Calculated properties

Formula	Symmetry	Case	Method	Remark	Result	expt.
Ti₇CoCu₈	Pmm2, no. 25	+1.5% uniaxial strain along [001]	GGA-PBEsol	-	volume 13 Å³/atom	-
SrCoNiP2	F222	I-4m2 order	PBEsol+DMFT	-	largest lasting moment of a d shell in the paramagnet 0.329 μB; largest instantaneous moment of a d shell 1.436 μB; mass enhancement of the quasiparticles 1.356	-
NbMoSi₃C₅	P3m1, no. 156	-	SevenNet-l3i5 (machine-learned potential)	-	lowest optical phonon at the zone centre (negative if imaginary) 36.51 cm⁻¹	-
LaTiNbO6	P-31c	-	SevenNet-l3i5 (machine-learned potential)	-	elastic constant C44 51.39 GPa; Poisson's ratio (Hill average) 0.323; longitudinal speed of sound in a polycrystal 6.372 km/s; transverse speed of sound in a polycrystal 3.255 km/s; elastic Debye temperature 452.1 K	-
In₂NBi	P4/nmm, no. 129	on the lattice of La2NBi	MS0	-	density of states within about 0.2 eV of the Fermi level 0.605 states/eV per atom	-
NaCuMnSe₂	Cm, no. 8	-	GGA-PBEsol	-	net magnetic moment 0.0 μB/atom	-
CdTiBr₆	R3̄, no. 148	-	r²SCAN	-	formation energy -1.3 eV/atom	-
Ti₃Ru₂Cu	P4/mmm, no. 123	+0.8% uniaxial strain along [001]	r²SCAN	-	mean transverse strain -0.224 %	-
Ir₈Li₃HgGe₄	I4/mmm, no. 139	-	r²SCAN+SOC	-	calculated band gap 0.0 eV	-
RuPt₆Ni	P4/mmm, no. 123	-	HSE	-	net magnetic moment 0.8 μB/atom	-
TiNi₄Al₅	P4/mmm, no. 123	-2% biaxial strain in the (001) plane	HSE	-	calculated band gap 0.0 eV	-
Ca₂Co₃Cd	R3̄m, no. 166	spins 120° order	HSE	-	density of states within about 0.2 eV of the Fermi level 0.379 states/eV per atom; largest spin moment on one atom 1.912 μB	-
SrCd3Al2	P6/mmm	-	GGA-PBEsol	-	bulk modulus 51 GPa	-
RuPd₃Ge₂Si₂	P4mm, no. 99	-0.75% biaxial strain in the (001) plane	GGA-PBEsol	-	volume 14 Å³/atom	-
CrAu3	I4/mmm	-	r²SCAN	-	bulk modulus 142 GPa	-
MoSi₃C₄	Amm2, no. 38	at 6 GPa	r²SCAN	-	density of states within about 0.2 eV of the Fermi level 0.235 states/eV per atom	-
TiCoPtAl	F4̄3m, no. 216	-	DFT-LDA	-	net magnetic moment 0.2 μB/atom	-
LuNi₄Ga₂Al	R3̄m, no. 166	-	SevenNet-0 (machine-learned potential)	-	lowest optical phonon at the zone centre (negative if imaginary) 73.97 cm⁻¹	-
Ba3Mn2S6	I4/mmm	spins alternating (110) planes	r²SCAN	doubtful: it includes the strain energy of another functional's geometry	energy relative to the ferromagnetic start 244.8 meV per Mn atom	-
AuSn	P21/m	-	rMS-RPBEl	-	formation energy -0.2 eV/atom	AuSn (hexagonal, P63/mmc): formation enthalpy -30.5 kJ/mol (298 K)
LuHOSe	P2₁/m, no. 11	-	r²SCAN	-	lattice constant a 5.602 Å; lattice constant b 3.929 Å; lattice constant c 6.337 Å; density 7.073 g/cm³; mean distance to the nearest neighbour 1.748 Å; β of the conventional cell 114.2 °	-
NaTi₂O₄	Imm2, no. 44	-	GGA-PBEsol	-	volume 12 Å³/atom	NaTi2O4 (Pnma): volume 10.51 Å³/atom (diffraction)
AgGaTe₂	I4̄2d, no. 122	+0.5% uniaxial strain along [110]	HSE	-	calculated band gap 1.2 eV	unstrained AgGaTe2 (chalcopyrite, I-42d): band gap 1.32 eV (300 K)
V₂MoS₈	Cmm2, no. 35	-	r²SCAN+D3(BJ)	-	volume 26 Å³/atom	-